First-principles data

We ran DFT-r2SCAN on LiZn2GaO4 (I-42m) and found that its volume is 11.3 Å³/atom. When HfTiS4 (P-3m1) is calculated with rVV10, the volume is 21.2 Å³/atom. When MgZr3O (Pm-3m) is calculated with r2SCAN+rVV10, the volume is 18.2 Å³/atom. We ran HSE06+D3(BJ) on Hf2SnSSe5 (Cm) (under uniaxial strain of +2% in the [010] direction) and found that its volume is 24.2 Å³/atom. When Sc2P (P4/nmm) is calculated with BEEF-vdW, the volume is 18.5 Å³/atom. When Ta6NiPt3 (Amm2) is calculated with DFT-HSE06, the volume is 16.5 Å³/atom. In experiments on RbAlO2 (Fd-3m), the volume is 15.47 Å³/atom (diffraction). We ran DFT-HSE06 on RbAlO2 (I-42d) and found that its volume is 15.6 Å³/atom. We ran DFT-PBEsol on Ba2CdCaSe4 (P2/m) and found that its volume is 29.0 Å³/atom. When Ca6SnSe2S6 (Fm-3m) is calculated with PET-OMat-S (machine-learned potential), the volume is 25.7 Å³/atom. We ran DFT-HSE06 on VZrCN (R3m) and found that its volume is 10.4 Å³/atom. We ran TM on NaAgTe (Cmme) and found that its volume is 30.0 Å³/atom. When GeSi3 (P2/m) is calculated with HISS, the volume is 20.5 Å³/atom. Experiment gives ZnSe (F-43m) a volume of 22.55 Å³/atom (diffraction). When ZnSe (R3m) is calculated with DFT-PBEsol, the volume is 22.4 Å³/atom. We ran r2SCAN+rVV10 on WPtNi2 (I-4m2) and found that its volume is 12.7 Å³/atom. As measured, unstrained ZrMo2O8 (C2/c) has a volume of 13.00 Å³/atom (diffraction). We ran DFT-PBEsol on monoclinic ZrMo2O8 (C2/c) (under uniaxial strain of -2% in the [100] direction) and found that its volume is 13.0 Å³/atom. Experimentally, CaCuIn2 (Cmcm) at ambient pressure has a volume of 22.09 Å³/atom (diffraction). We ran DFT-PBEsol on CaCuIn2 (Cmcm) (at 0.5 GPa) and found that its volume is 21.3 Å³/atom.